paramontroseite VO2 (space group Pnma), -1% biaxial strain in the (001) plane | r²SCAN | average volume per atom 10.4 A^3/atom; vs expt.: unstrained VO2 (Pnma): volume = 11.21 Å³/atom (diffraction)
Ta₂TiMoSi₄ (space group Pmm2, #25) | GGA-PBEsol | heat of formation -0.39 eV atom⁻¹
Si-III, -1.5% uniaxial strain along [001] | r²SCAN | lowest optical-branch frequency at the BZ center (negative for an imaginary mode) 174.0 1/cm
MgZn5O6 (space group P-3m1) | r2SCAN+D3(BJ)-ATM | average volume per atom 9.6 A^3/atom